Simulation summary

Calculations on Ti2NbTaSi4 (space group Pmmm) (+1.6% biaxial strain in the (010) plane, other dimensions held) with PBEsol yield a calculated energy gap of 0.00 eV.
Calculations on orthorhombic Ba2Zr2Se3Te3 (space group Amm2) with PET-OMat-S (machine-learned potential) yield a volume per atom of 32.5 Å^3/atom.
As measured, YAlO3 (P63/mmc) at ambient pressure has a volume of 12.34 Å³/atom (diffraction). Calculations on YAlO3 (space group R-3c) (at 2 GPa) with WC yield a volume per atom of 10.0 Å^3/atom.
Calculations on rhombohedral ordered W0.5Mo0.5S2 (space group R3m) ((0001)-plane biaxial strain: -1.2%) with GFN1-xTB (tight binding) (remark: doubtful: it relaxed to a cell whose proportions differ from the given one's by over 8%) yield an electron effective mass m* of 0.93 m0.
With rVV10, we obtain for BiSbAs2O8 (space group Pm) (+3% uniaxial strain along [001], other dimensions held) a mean distance to the closest neighbouring atom of 1.793 Å, a distance from oxygen to the closest atom in its first coordination shell of 1.701 Å and a longest O–neighbour distance in the first coordination sphere of 1.755 Å.
Calculations on monoclinic Ag2PdSn (space group Pm) ((100)-plane biaxial strain: -1%) with PBE yield a volume per atom of 18.2 Å^3/atom.
With AM05, we obtain for SnSi3O8 (space group Cmmm) (on the lattice of SnGe3O8) a calculated energy gap of 1.44 eV.
Calculations on tetragonal La3Sc3Tl2C2 (space group P-4m2) ((001)-plane biaxial strain: -1.5%) with PBEsol yield a calculated energy gap of 0.00 eV.